How well do first-principles methods describe SiO2 (C222)?

Volume: calculated: r2SCAN 17.45 Å³/atom | experiment: 17.31 Å³/atom (diffraction)